Calculated properties

When MgHgZn2Te4 (P3m1) is calculated with r²SCAN (remark: without LO-TO splitting), the highest zone-center phonon is 273 cm⁻¹. We ran PBEsol on KLiSnS2 (C2/m) (at 3 GPa) (remark: without LO-TO splitting) and found that its highest zone-center phonon is 488 cm⁻¹. We ran PET-OMat-S (machine-learned potential) on LaTaO4 (I41/a) (remark: without LO-TO splitting) and found that its highest zone-center phonon is 800 cm⁻¹. As measured, LaTaO4 (P21/c) has a highest zone-centre phonon of 832 cm⁻¹ (polycrystal, 97.5% dense, infrared reflectivity fit). When YAuIn5 (P4/mmm) is calculated with PBEsol (remark: without LO-TO splitting), the highest zone-center phonon is 161 cm⁻¹. When stannite Cu2ZnSiTe4 (I-42m) (at 1.5 GPa) is calculated with r²SCAN (remark: without LO-TO splitting), the highest zone-center phonon is 357 cm⁻¹. When LaOsSi3 (I4mm) (-3% biaxial strain in the (001) plane) is calculated with PBEsol (remark: without LO-TO splitting), the highest zone-center phonon is 424 cm⁻¹. When Ca2RhAgGa (Imm2) is calculated with HSE06 (remark: without LO-TO splitting), the highest zone-center phonon is 234 cm⁻¹. We ran r²SCAN on Y2SiMoO8 (I-4) (+2.4% biaxial strain in the (001) plane) (remark: without LO-TO splitting) and found that its highest zone-center phonon is 878 cm⁻¹. We ran r²SCAN on CdB2GeO6 (R-3) (at the lattice parameters of MgB2GeO6) (remark: without LO-TO splitting) and found that its highest zone-center phonon is 1349 cm⁻¹. When MgB2GeO6 (R-3) is calculated with PET-OMat-S (machine-learned potential) (remark: without LO-TO splitting), the highest zone-center phonon is 1207 cm⁻¹. We ran PBEsol on KSbO2 (C2/c) (remark: without LO-TO splitting) and found that its highest zone-center phonon is 585 cm⁻¹. We ran PET-OMat-S (machine-learned potential) on Sr2AuAs (Fm-3m) (remark: without LO-TO splitting) and found that its highest zone-center phonon is 119 cm⁻¹. When 1T-VSe2 (+2% [0001] uniaxial strain) is calculated with LDA (remark: doubtful; without LO-TO splitting), the highest zone-center phonon is 367 cm⁻¹. When NaLiTeO4 (I-4) is calculated with MACE-MPA-0 (machine-learned potential) (remark: doubtful: it relaxed to a cell whose proportions differ from the given one's by over 8%; without LO-TO splitting), the highest zone-center phonon is 736 cm⁻¹. We ran HSE06 on K2Sn2PSb (P3m1) (at the lattice parameters of Rb2Sn2PSb) (remark: without LO-TO splitting) and found that its highest zone-center phonon is 269 cm⁻¹. We ran SevenNet-0 (machine-learned potential) on Mn2CSb (P63/mmc) (remark: doubtful: it relaxed to a cell whose proportions differ from the given one's by over 8%; without LO-TO splitting) and found that its highest zone-center phonon is 459 cm⁻¹. When Cs2GeF2Cl4 (I4/mmm) is calculated with r²SCAN (remark: without LO-TO splitting), the highest zone-center phonon is 594 cm⁻¹. We ran r²SCAN on Al3BN4 (P-43m) (biaxial ε_∥ = +1%, (110) plane) (remark: without LO-TO splitting) and found that its highest zone-center phonon is 778 cm⁻¹. We ran PBEsol on PtAg8 (I4/mmm) (remark: without LO-TO splitting) and found that its highest zone-center phonon is 166 cm⁻¹. When Ag2SiS3 (Cmc21) is calculated with r2SCAN+D3(BJ)-ATM (remark: without LO-TO splitting), the highest zone-center phonon is 576 cm⁻¹. We ran r²SCAN on La3CoSn (Pm-3m) (biaxial ε_∥ = -0.8%, (111) plane) (remark: without LO-TO splitting) and found that its highest zone-center phonon is 127 cm⁻¹. When stannite Cu2ZnGeS4 (I-42m) (+0.8% [001] uniaxial strain) is calculated with MACE-MPA-0+D3(BJ) (machine-learned potential) (remark: without LO-TO splitting), the highest zone-center phonon is 354 cm⁻¹. We ran MACE-MPA-0 (machine-learned potential) on stannite Cu2CdSnTe4 (-1.6% [001] uniaxial strain) (remark: without LO-TO splitting) and found that its highest zone-center phonon is 174 cm⁻¹. Experiment gives unstrained Cu2CdSnTe4 (I-42m) a highest zone-centre phonon of 196 cm⁻¹ (powder, Raman). When Ta6C5 (C2/m) (biaxial ε_∥ = -2%, (001) plane) is calculated with PBEsol (remark: without LO-TO splitting), the highest zone-center phonon is 738 cm⁻¹. When Bi2As2STe5 (R3m) is calculated with rVV10 (remark: without LO-TO splitting), the highest zone-center phonon is 203 cm⁻¹. We ran PBEsol on Mn4Co3Ni (P4/mmm) (remark: without LO-TO splitting) and found that its highest zone-center phonon is 316 cm⁻¹. We ran r²SCAN on Cu2ZnSnSe2Te2 (Fmm2) (remark: without LO-TO splitting) and found that its highest zone-center phonon is 207 cm⁻¹. When V3S5Se (P3m1) is calculated with r2SCAN+D3(BJ) (remark: without LO-TO splitting), the highest zone-center phonon is 442 cm⁻¹. We ran r²SCAN on K2Na2SeTe (P4mm) (remark: without LO-TO splitting) and found that its highest zone-center phonon is 199 cm⁻¹. We ran r²SCAN on Hf4BN3 (Pm-3m) (remark: without LO-TO splitting) and found that its highest zone-center phonon is 617 cm⁻¹. We ran HSE06 on AgSO4 (I-4) (remark: without LO-TO splitting) and found that its highest zone-center phonon is 1066 cm⁻¹. When AgSO4 (beta, monoclinic CuSO4-related, P21/c) is measured, the highest zone-centre phonon is 1184 cm⁻¹ (powder, Raman spectroscopy). When full-Heusler Co2MnGa ((111) plane strained biaxially by +2%, remaining dimensions unchanged) is calculated with r²SCAN (remark: without LO-TO splitting), the highest zone-center phonon is 272 cm⁻¹. In experiments on Co2MnGa (Fm-3m), the highest zone-centre phonon is 260 cm⁻¹ (film, room-temperature infrared reflectance and transmittance).